Sc3CoC4 (Immm): calculated and measured properties

Volume
- calculated, DFT (PBE): 11.11 Å³/atom
- calculated, r2SCAN meta-GGA: 11.05 Å³/atom
- calculated, CHGNet 0.3.0 (machine-learned potential): 11.18 Å³/atom
- calculated, r2SCAN+rVV10: 10.98 Å³/atom
- calculated, SevenNet-0 (machine-learned potential): 11.18 Å³/atom
- calculated, PET-OMat-S (machine-learned potential): 11.15 Å³/atom
- calculated, DFT-LDA: 10.53 Å³/atom
- calculated, MACE-MPA-0 (machine-learned potential): 11.08 Å³/atom
- calculated, DFT (PBEsol): 10.78 Å³/atom
- calculated, PET-MAD-S 1.6 (machine-learned potential): 11.01 Å³/atom
- expt.: 11.11 Å³/atom (293 K, diffraction)

Band gap
- calculated, DFT-LDA: 0.00 eV
- calculated, DFT (PBEsol): 0.00 eV
- calculated, optB86b-vdW: 0.00 eV
- calculated, SCAN: 0.00 eV
- calculated, DFT (PBE): 0.00 eV
- calculated, PW91: 0.00 eV
- calculated, optB88-vdW: 0.00 eV
- calculated, r2SCAN+rVV10: 0.00 eV
- calculated, r2SCAN meta-GGA: 0.00 eV
- expt.: 0 eV (a metal, no gap)